## cubic LaAlO$_{3}$, uniaxially strained by -3% along [110]
PBE results
calculated minimum direct band gap: 3.313 eV
observed: unstrained LaAlO3 (rhombohedral perovskite, R-3c): band gap = 5.5 eV (single crystal, 300 K, VUV optical absorption)

## Mg$_{5}$Zn$_{3}$SSe$_{7}$ [R3m]
PBEsol results
cell volume per atom: 24.2 Å³/atom

## Mo$_{4}$S$_{4}$SeTe$_{3}$ [Pm]
PBE results
remark: doubtful: it includes the strain energy of another functional's geometry
ΔH$_{f}$: -0.62 eV atom⁻¹

## ScNb3 [P2/m], -2% uniaxial strain along [100]
PBEsol results
remark: doubtful
strain energy per atom: 1.403 meV per atom

## Y$_{2}$ScGaN$_{4}$ [R3m]
PBEsol results
cell volume per atom: 12.3 Å³/atom

## Ti$_{3}$MoSi$_{4}$ [Pmmm], (010) plane strained biaxially by -2.25%
LDA results
calculated bandgap energy: 0.00 eV

## ScAuGe [P6$_{3}$mc]
PBE results
remark: doubtful
electronic DOS in a window of about ±0.2 eV centered on the Fermi energy: 0.182 states/eV per atom

## TaNb$_{3}$As$_{2}$Sb$_{2}$ [Cm]
r2SCAN+rVV10 results
calculated bandgap energy: 0.00 eV

## Sn7Si5 [P3m1], at 1 GPa
PBEsol results
electronic DOS in a window of about ±0.4 eV centered on the Fermi energy: 0.202 states/eV per atom

## Sn2SiC [R3m], at 6 GPa
rVV10 results
cell volume per atom: 19.5 Å³/atom

## WSeTe, two-dimensional structure
HSE06@PBE results
conduction band minimum below the vacuum level: 3.29 eV

## gamma-HMnO$_{2}$
PBEsol results
remark: not the ground state
a-axis lattice constant: 5.252 Å
lattice parameter b: 5.125 Å
cell parameter along the c axis: 5.258 Å
density ρ: 4.476 g/cc
average distance from each atom to its closest neighbor: 1.377 Å
conventional unit-cell parameter β: 112.8 degrees
observed: a = 5.3, b = 5.278, c = 5.307 Å (on the paper's own axes), density = 4.3 g/cm³ (manganite, specific gravity)

## Co$_{5}$PdNi$_{4}$ [P3m1], (0001) plane strained biaxially by -1.5%
EAM (force field) results
cell volume per atom: 11.3 Å³/atom

## Cd$_{3}$Se$_{2}$Te [Cmc2$_{1}$], uniaxially strained by -2.4% along [100]
bond-order (force field) results
remark: without LO-TO splitting
ω$_{max}$(Γ): 227 cm⁻¹

## CdZnSe2 [Pmc21]
PET-MAD-S 1.6 (machine-learned potential) results
remark: without LO-TO splitting
ω$_{max}$(Γ): 213 cm⁻¹

## LiMnAs [P4/nmm], (001) plane strained biaxially by +0.5%
PBE results
maximum local spin moment: 3.945 Bohr magnetons
observed: unstrained LiMnAs (tetragonal, antiferromagnetic, P4/nmm): ordered moment = 3.72 μB (for Mn, 1.6 K, neutron powder diffraction)

## TiSiO$_{4}$ [P2], uniaxially strained by +2.25% along [010]
PBE0 results
calculated bandgap energy: 6.44 eV

## SiO$_{2}$ [P6$_{2}$22]
PBE results
calculated minimum direct band gap: 5.729 eV
observed: SiO2 (P42/mnm): optical gap = 8.75 eV (single crystal, 290 K, optical absorption threshold)

## Mn$_{2}$NiAuSb$_{2}$ [R3m]
LDA results
magnetic moment per atom: 1.46 μB per atom

## Rb2KScF6 [I4/m]
r²SCAN results
a-axis lattice constant: 6.297 Å
cell parameter along the c axis: 9.163 Å
density ρ: 3.373 g/cc
average distance from each atom to its closest neighbor: 2.247 Å
observed: a = 6.366, c = 9.016 Å (240 K, diffraction)

## Ta5NbN6 [P-6], -2.4% uniaxial strain along [11-20]
PBEsol results
cell volume per atom: 11.1 Å³/atom

## CrNiSb [P$\bar{6}$2m], (0001) plane strained biaxially by +1%
PBEsol results
remark: doubtful
electronic DOS in a window of about ±0.2 eV centered on the Fermi energy: 0.411 states/eV per atom
spin polarization near the Fermi level: 4.81 %

## Nb$_{2}$O$_{5}$ [Pmm2], (001) plane strained biaxially by +3%
PBE results
first-shell O bond distance (max.): 2.112 Å
ε$_{zz}$ (z normal to the (001) plane): -1.823 %

## Ge$_{5}$OSe$_{4}$ [I4/mmm]
SevenNet-l3i5 (machine-learned potential) results
lowest zone-centre optic mode frequency (negative when imaginary): -210.9 cm⁻¹

## SiH [P$\bar{3}$m1], (0001) plane strained biaxially by -2%
LDA results
remark: without LO-TO splitting
ω$_{max}$(Γ): 2120 cm⁻¹

## IrNi$_{3}$GeSi$_{3}$ [Pm]
optB88-vdW results
cell volume per atom: 13.5 Å³/atom

## In3AlN4 [C2/m], -1% uniaxial strain along [010]
PBE results
cell volume per atom: 11.9 Å³/atom

## Ag$_{2}$Cu$_{3}$AuSn$_{2}$ [Pm], (001) in-plane biaxial strain of +1%, no out-of-plane cell relaxation
CHGNet 0.3.0 (machine-learned potential) results
remark: doubtful: it relaxed to a cell whose proportions differ from the given one's by over 8%
strain energy per atom: 1.707 meV per atom
average in-plane stress (tensile positive): 1.545 GPa

## PtSi [P6$_{3}$mc]
PBEsol results
cell volume per atom: 18.9 Å³/atom
observed: PtSi (Pnma): volume = 14.95 Å³/atom (diffraction)

## ordered Hf$_{0.5}$Ti$_{0.5}$O$_{2}$ [Pc], (001) plane strained biaxially by -2.4%
PET-OMat-S (machine-learned potential) results
lowest zone-centre optic mode frequency (negative when imaginary): 117.7 cm⁻¹

## Ti2ZrCN2 [I4/mmm], -4.5% biaxial strain in the (110) plane
r²SCAN results
electronic DOS in a window of about ±0.2 eV centered on the Fermi energy: 0.339 states/eV per atom
strain energy per atom: 101.4 meV per atom
average in-plane stress (tensile positive): -37.24 GPa

## Sc2Ta2Al3 [P6/mmm]
PET-MAD-S 1.6 (machine-learned potential) results
ΔH$_{f}$: -0.36 eV atom⁻¹